Simulation summary

| Formula | Symmetry | lab value | Functional | Largest local moment [Bohr magnetons] | Saturation magnetisation μ_0M_s [T] | Magnitude of the spin polarisation P at the Fermi energy [%] | Energy of the lowest non-ferromagnetic order relative to the ferromagnetic state [meV per magnetic atom] |
|---|---|---|---|---|---|---|---|
| Ni₃Pd | I4/mmm, no. 139 | Ni0.75Pd0.25 (alloy, Fm-3m): saturation moment per atom = 0.59 μB | r²SCAN | 0.88 | 0.67 | 78 | 85 |